## trigonal Cd3SSeTe in P3m1, biaxially strained by -3% in the (11-20) plane
PBEsol results
remark: doubtful
strain energy per atom: 12.46 meV atom⁻¹

## Zr$_3$N$_2$ in R$\bar{3}$c, no. 167, under biaxial strain of -1% in the (10$\bar{1}$0) plane
PBEsol results
density of electronic states g(E) within roughly 0.2 eV on either side of the Fermi level: 0.407 states/eV per atom
strain energy per atom: 3.972 meV atom⁻¹
mean biaxial stress (tension positive): -4.349 GPa

## InGaSe3 in R-3c
SevenNet-l3i5 (machine-learned potential) results
lowest zone-center optical phonon frequency (negative if imaginary): -79.92 cm⁻¹

## magnesium titanate in P4mm, no. 99
HSEsol results
calculated band-gap energy: 4.64 eV
observed: MgTiO3 (R-3): band gap 3.7 eV (298 K)

## Zn$_2$SSe in Pmn2$_1$, no. 31
PBEsol results
heat of formation: -0.74 eV per atom

## HgB$_2$CSn in Pmn2$_1$, no. 31
rev-vdW-DF2 results
heat of formation: 0.68 eV per atom

## RuNi2Ge in Fm-3m
vdW-DF results
heat of formation: 0.18 eV per atom

## LaCrGe2 in Cmcm, +1.12% shear strain between [100] and [001]
WC results
density of electronic states g(E) within roughly 0.2 eV on either side of the Fermi level: 0.579 states/eV per atom
spin polarization P close to the Fermi level: -12.00 %
largest atomic spin magnetic moment: 3.293 μB

## Si$_2$GeSn in P3m1, no. 156, under uniaxial strain of +0.5% in the [0001] direction
LDA results
density of electronic states g(E) within roughly 0.2 eV on either side of the Fermi level: 0.107 states/eV per atom
strain energy per atom: 0.249 meV atom⁻¹
uniaxial stress σ (positive in tension): 0.712 GPa

## Ba$_2$CaFeO$_4$ in Pmmm, no. 47
PBEsol results
V/N: 16.8 Å³/atom

## tricobalt tellurate in R3, no. 146
PET-OMat-S (machine-learned potential) results
remark: not the ground state
V/N: 11.1 Å³/atom
observed: Co3TeO6 (C2/c): volume 11.28 Å³/atom (292 K, diffraction)

## Ag$_3$Bi$_2$ in P$\bar{3}$m1, no. 164
PET-OMAD-S (machine-learned potential) results
compression modulus: 71 GPa

## Te$_8$Se in C2, no. 5
LDA results
heat of formation: -0.01 eV per atom

## CdPbSeTe in P3m1, no. 156
r2SCAN results
lowest zone-center optical phonon frequency (negative if imaginary): 19.91 cm⁻¹

## NbSiC$_2$ in P3m1, no. 156, +1.6% (0001) biaxial strain, out-of-plane dimension fixed
LDA results
density of electronic states g(E) within roughly 0.4 eV on either side of the Fermi level: 0.365 states/eV per atom

## TiSiO4 in P2, +2.4% biaxial strain in the (001) plane
PBE results
V/N: 17.2 Å³/atom

## RuNiSi2 in P21, +1.6% biaxial strain in the (100) plane
HSE03 results
remark: doubtful: the gap is so narrow that the bands may be crossed or inverted
calculated minimum direct energy gap: 0.351 eV

## chalcopyrite silver gallium selenide, -3.6% (001) biaxial strain, out-of-plane dimension fixed
PBE results
calculated band-gap energy: 0.37 eV
observed: unstrained AgGaSe2 (chalcopyrite, I-42d): band gap 1.8 eV (298 K, direct)

## YGaAl2N4 in P3m1, -3% uniaxial strain along [0001]
GW (G0W0@PBE) results
calculated minimum direct energy gap: 3.570 eV

## H$_2$SnMoO$_6$ in R$\bar{3}$, no. 148
HSE06 results
calculated minimum direct energy gap: 3.090 eV

## GaB$_5$N$_3$P$_3$ in P$\bar{6}$m2, no. 187, under 1 GPa
rev-vdW-DF2 results
calculated band-gap energy: 0.59 eV

## In8Sb7As in R3
PET-OMat-S (machine-learned potential) results
V/N: 32.2 Å³/atom

## Pb5S4Se in C2/m
PBE results
remark: doubtful
effective mass of electrons: 0.15 m_e

## WPtS$_4$ in P2/m, no. 10, under 1.5 GPa
vdW-DF-cx results
density of electronic states g(E) within roughly 0.2 eV on either side of the Fermi level: 0.478 states/eV per atom

## HfVO$_4$ in P2$_1$2$_1$2, no. 18
LAK results
magnetization M: 0.17 μ_B/atom

## GeZrO4 in Cmmm
PW91 results
V/N: 11.6 Å³/atom
observed: GeZrO4 (I41/a): volume 10.41 Å³/atom (diffraction)

## PtNiSi in F-43m
PBE results
density of electronic states g(E) within roughly 0.2 eV on either side of the Fermi level: 0.638 states/eV per atom
average Fermi velocity: 6.415 10⁵ m/s

## Li$_2$TaNbSe$_6$ in R3, no. 146
PBE results
orientationally averaged effective hole mass (harmonic average): 0.446 m_e

## Mg2Cl3Br in P3m1
LDA results
compression modulus: 27 GPa

## AuBiAsBr in R3m, -0.8% uniaxial strain along [1-100]
LDA results
calculated band-gap energy: 0.00 eV

## Nowotny–Juza lithium zinc phosphide
revPBE results
orientationally averaged effective hole mass (harmonic average): 0.222 m_e

## TaNO in C2/m, no. 12, under biaxial strain of -1.6% in the (001) plane
r2SCAN results
largest O–ligand distance in the first coordination shell: 1.951 angstrom
strain along the (001) plane normal: 1.028 %